crystal	experiment	method	average volume per atom [Å^3/atom]
B1 BaSe	volume = 35.94 Å³/atom (diffraction)	vdW-DF-cx	35.4